First-principles data

Calculations on Al3 B1 N6 Y2 (space group P3m1, no. 156) with WC (remark: doubtful: it includes the strain energy of another functional's geometry) yield an E_form of -1.05 eV per atom. With PBE+U, we obtain for cubic cesium manganese trifluoride (space group Pm-3m, no. 221) a volume of 16.9 Å^3/atom. Calculations on Ga1 In3 P4 (space group R3m, no. 160) (uniaxial strain ∥ [0001]: +3%) with GFN1-xTB (tight binding) yield an E_strain of 6.959 meV/atom and a uniaxial stress (tension positive) of 2.980 GPa. With GFN1-xTB (tight binding), we obtain for PbSi2N4 (space group I-42d) a bulk modulus B0 of 135 GPa. Calculations on PbGeBr6 (space group P312) with SevenNet-l3i5+D3(BJ) (machine-learned potential) yield a volume of 33.7 Å^3/atom. Calculations on O4 Ti1 V1 (space group Pmmm, no. 47) (-1.5% biaxial strain in (001), no Poisson relaxation) with PBE yield a calculated bandgap of 0.00 eV. With PBE, we obtain for Cd1 Mg1 O6 Sn2 (space group R3, no. 146) (sheared by +5.4% between the [11-20] and [0001] axes) an E_strain of 4.915 meV/atom and a τ of 2.272 GPa. In experiments on unstrained TiO2 (rutile, P42/mnm), the electronic permittivity is 7.37 (weighted mean over directions) and the refractive index is 2.71 (at 500 nm). Calculations on rutile titania (+0.5% isotropic strain within the (001) plane) with r2SCAN yield a lowest optical-branch frequency at the BZ center (negative for an imaginary mode) of 67.26 cm⁻¹, an average high-frequency dielectric constant of 6.975 and a static refractive index n(0) averaged over directions of 2.641. With MS2, we obtain for N4 Nb2 Ti1 Zr1 (space group R3m, no. 160) (+2% isotropic strain within the (0001) plane) a DOS near EF (about ±0.2 eV) of 0.404 states/eV per atom. Calculations on La3 N3 O4 Ti2 (space group I-4m2, no. 119) with PBEsol yield a harmonic mean of the directional hole effective masses of 0.572 m₀. In the lab, unstrained As2S3 (phase not stated) shows a smallest direct gap of 2.9 eV (single crystal, optical absorption and reflectivity). Calculations on diarsenic trisulfide (As2S3) (space group C2/m, no. 12) (with the lattice vectors of As2Se3) with GW (G0W0 from PBE) yield a calculated lowest direct band-gap energy E_dir of 1.323 eV. With PBEsol, we obtain for M'-type yttrium tantalate (-1% isotropic strain within the (010) plane) a harmonic mean of the directional hole effective masses of 2.041 m₀. With revPBE, we obtain for Rh3Cu3Ni2 (space group R-3m) a net spin moment of 0.32 Bohr magnetons per atom. Calculations on Mo1 O9 Re2 (space group P4/mmm, no. 123) with PET-OMat-S (machine-learned potential) yield a bulk modulus B0 of 223 GPa. Measurements on AuCu3 (Pm-3m) find a band gap of 0 eV (a metal, no gap). With BLYP, we obtain for auricupride (AuCu3) a calculated bandgap of 0.00 eV. With HSE06, we obtain for Ge4 S1 Te3 (space group Pm, no. 6) (remark: doubtful: the step to a band edge, which was taken from another method's bands, may not hold here) a calculated lowest direct band-gap energy E_dir of 0.733 eV. Experimentally, SnO2 (P42/mnm) has a band gap of 3.6 eV (n-type). Calculations on rutile stannic oxide (space group P42/mnm, no. 136) (+2.4% biaxial strain in (110), no Poisson relaxation) with WC (remark: doubtful: the gap is so narrow that the bands may be crossed or inverted) yield a calculated lowest direct band-gap energy E_dir of 0.034 eV. In the lab, unstrained ZnO (wurtzite, P63mc) shows a = 3.249, c = 5.207 Å (298 K, natural zincite). In the lab, unstrained ZnO (zincite, P63mc) shows a density of 5.68 g/cm³ (specific gravity). With PBEsol, we obtain for zincite (zinc(II) oxide) (uniaxial strain ∥ [0001]: -1.5%) a lattice parameter a of 3.248 angstrom, a c-axis lattice parameter of 5.139 angstrom, a ρ of 5.755 g/cm³, a mean nearest-neighbour distance of 1.967 angstrom, a shortest Zn–neighbor distance in the first coordination shell of 1.967 angstrom and a first-shell Zn bond distance (max.) of 1.975 angstrom. Calculations on C1 O4 Si1 (space group P2, no. 3) with PBEsol (remark: without LO-TO splitting) yield an ω_max(Γ) of 1255 cm⁻¹. With PBE0, we obtain for Sc5GaN6 (space group P4/mmm) (on the lattice of Sc5InN6) a calculated lowest direct band-gap energy E_dir of 1.895 eV. With LDA, we obtain for Cr3 Cu1 N1 (space group P-4m2, no. 115) (with the lattice vectors of Cr3AgN) a DOS near EF (about ±0.4 eV) of 0.845 states/eV per atom and a max. atomic spin moment ms of 2.510 Bohr magnetons. With MACE-MPA-0 (machine-learned potential), we obtain for Mn1 Ni6 Pt1 (space group Pmm2, no. 25) a modulus of rigidity (Hill average) of 77.11 GPa, an isotropic Young's modulus in the Voigt–Reuss–Hill (VRH) scheme of 203.7 GPa, a polycrystalline Poisson's ratio ν (Hill average) of 0.321, a polycrystalline longitudinal elastic wave velocity vl of 5.261 km s⁻¹, a vt (polycrystal) of 2.703 km s⁻¹ and an elastic-constant Debye temperature TD of 395.4 K. With PBE, we obtain for Fe1 Mn1 Pt1 (space group Fmm2, no. 42) (with the lattice vectors of MnFeNi) a net spin moment of 0.00 Bohr magnetons per atom. With mBJ, we obtain for Al2 Ga2 O8 Si1 (space group Cm, no. 8) (+1.5% isotropic strain within the (001) plane) a calculated lowest direct band-gap energy E_dir of 5.309 eV. Calculations on O6 Si2 Sn1 (space group C222, no. 21) (at 4 gigapascals) with SevenNet-0+D3(BJ) (machine-learned potential) yield a volume of 15.5 Å^3/atom. With PBE+D3(BJ), we obtain for GaAlO3 (space group R32) (R32 order with 12% unlike pairs) (remark: doubtful: it includes the strain energy of another functional's geometry) an E_form of -2.44 eV per atom. With PBE, we obtain for AgTe3 (space group Im-3m) (remark: doubtful) a DOS near EF (about ±0.2 eV) of 0.409 states/eV per atom and a mean Fermi speed of 8.157 10⁵ m/s. Calculations on Ge5 Si4 Sn1 (space group Cm, no. 8) with SevenNet-l3i5 (machine-learned potential) yield a modulus of rigidity (Hill average) of 32.75 GPa, an isotropic Young's modulus in the Voigt–Reuss–Hill (VRH) scheme of 84.92 GPa, a polycrystalline Poisson's ratio ν (Hill average) of 0.297, an empirical Vickers hardness estimate of 4.945 GPa, a polycrystalline longitudinal elastic wave velocity vl of 5.155 km s⁻¹ and a vt (polycrystal) of 2.772 km s⁻¹. With r2SCAN, we obtain for Ti2InN MAX phase (uniaxial strain ∥ [0001]: -1.5%) a volume of 14.2 Å^3/atom. Experiment gives unstrained MnS (α, Fm-3m) an ordered moment of 5 μB (for Mn, low temperature, neutron diffraction). With rev-vdW-DF2, we obtain for α-manganese monosulfide (+2.4% biaxial strain in (001), no Poisson relaxation) (remark: not the ground state) a DOS near EF (about ±0.2 eV) of 0.577 states/eV per atom, a mean Fermi speed of 5.237 10⁵ m/s, a spin polarisation near the Fermi level of -11.35 %, a max. atomic spin moment ms of 4.022 Bohr magnetons, an E_strain of 9.400 meV/atom and a mean in-plane stress (negative in compression) of 3.692 GPa. Calculations on Pb1 Si1 Sn1 (space group P3m1, no. 156) with PBE yield an E_form of 0.35 eV per atom. In the lab, PbSe (Fm-3m) shows a volume of 28.71 Å³/atom (diffraction). With MS2, we obtain for rocksalt lead(II) selenide a volume of 28.7 Å^3/atom.